compound, symmetry, functional, result, measured
hexagonal W₂TiB₆, P6₃/mmc, PBE, formation energy per atom -0.5 eV/atom, -
cubic TiOs₂Si, Fm3̄m, r²SCAN, cell volume per atom 14 Å³/atom, -
rhombohedral SnCuLiBr₆, R3, HSEsol, formation energy per atom -0.8 eV/atom, -
double perovskite MnNiBi₂O₆, P2₁/c, r2SCAN+U fit to orders, width of the magnon spectrum from mapping the energies of magnetic orders onto a spin model 99 meV; θCW (fit to energies of magnetic configurations) 200 K; Dsw (energy-mapping method) 89 meV Å², "MnNiBi2O6 (C2): Curie-Weiss temperature 140 K (roughly, from the magnetic susceptibility, on a polycrystal)"
monoclinic CrCs₂O₄, C2/m, PBE, calculated band gap 3.0 eV, -
monoclinic CrAu₂F₇, C2/m, HSE06, electronic band gap at the HSE06 level 2.35 eV, -
Zr2VOs3, P63/mmc, PBE, mass per unit volume 13.27 g/cc; decomposition energy (negative if stable) 6 meV atom⁻¹; atomization energy per atom 7.61 eV/atom; N(EF) 0.94 per eV per atom, -
tetragonal BeIr₅TaP, P4/mmm, r²SCAN, formation energy per atom -0.6 eV/atom, -
magnesiochromite (Cr₂MgO₄), -, PBE, formation energy per atom -2.2 eV/atom, "formation enthalpy -1778 kJ/mol, or -2.632 eV/atom (298 K, Kubaschewski's thermochemical tables)"
orthorhombic TcMg₂O₄, Imm2, PBE, formation energy per atom -2.2 eV/atom, -
NaSbO2, C2/c, PBE, formation energy per atom -1.5 eV/atom, -
orthorhombic HfMnCsAsS₂, Cmcm, r2SCAN+rVV10, mass per unit volume 5.49 g/cc; decomposition energy (negative if stable) 45 meV atom⁻¹; atomization energy per atom 4.67 eV/atom, -
orthorhombic InYBa₂Se₅, Cmc2₁, HSE06, calculated direct gap Eg^dir 2.04 eV, "band gap 2.31 eV (powder, diffuse reflectance)"
hexagonal Zn₂Li₅Si, P6̄m2, PBE, cell volume per atom 17 Å³/atom, -
tetragonal Al₂ZnCr, I4/mmm, r²SCAN, formation energy per atom -0.1 eV/atom, -
RbZn4As3, P63/mmc, r2SCAN+rVV10, cell volume per atom 22 Å³/atom, "RbZn4As3 (P4/mmm): volume 22.52 Å³/atom (200 K, diffraction)"
NaSiB5, P4mm, r2SCAN+rVV10, cell volume per atom 12 Å³/atom, -
tetragonal MnLa₂O₄, I4/mmm, r2SCAN+rVV10, mass per unit volume 6.80 g/cc; atomization energy per atom 6.48 eV/atom; N(EF) 0.123 per eV per atom, -
La2Mg2Ir3Si3, P-4m2, PBE, total magnetic moment per atom 0.0 μB per atom, -
TlInS2, I4/mcm, r2SCAN+rVV10, formation energy per atom -0.2 eV/atom, -
stibioclaudetite (SbAsO₃), -, r2SCAN+rVV10, formation energy per atom -1.4 eV/atom, -
NiAs-type BaO, -, HSE06, cell volume per atom 20 Å³/atom, -
AgAuS, C2/m, HSE06, calculated band gap 1.4 eV, -
tetragonal RuMn₃Y₂Ge₄, P4̄m2, r²SCAN, formation energy per atom -0.6 eV/atom, -